According to vdW-DF-cx, matlockite-type barium hydride chloride has a computed min. direct gap of 3.22 eV. At the r2SCAN+rVV10 level, Br2 In1 Na1 S1 [C2/c] shows a computed min. direct gap of 2.58 eV. According to DFT-r2SCAN, Hf1 Li1 Lu1 Te4 [P2/m] has a computed min. direct gap of 0.56 eV. According to DFT-HSE06, KIO3 (potassium iodate) [R-3] has a computed min. direct gap of 5.66 eV. Experiment gives KIO3 (P1) an optical gap of 4.02 eV (single crystal, 298 K, optical absorption edge). According to DFT-HSE06, Al3 I1 Mg1 Te4 [P-3m1] has a computed min. direct gap of 1.70 eV. According to DFT-PBEsol, K2GeO3 (potassium metagermanate) [Cmc21] has a computed min. direct gap of 3.30 eV. At the DFT-HSE06 level, LaTaON2 (lanthanum tantalum oxynitride) [I212121] shows a computed min. direct gap of 2.05 eV. As measured, LaTaON2 (alloy, Imma) has a band gap of 2.0 eV (optical measurement). At the DFT-HSE06 level, Rb1 Sc1 Te2 [R-3m] shows a computed min. direct gap of 2.27 eV. At the r2SCAN+rVV10 level, δ-aluminum oxide hydroxide [Pmn21] shows a computed min. direct gap of 6.84 eV. According to DFT-r2SCAN, Cu1 Rb1 Te3 Ti1 [C2221] has a computed min. direct gap of 1.18 eV. According to DFT-HSE06, Ag1 Cu1 Se4 W1 [I222] has a computed min. direct gap of 2.12 eV. According to DFT-HSE06, Ruddlesden-Popper SrLa2Al2O7 [I4/mmm] has a computed min. direct gap of 4.68 eV.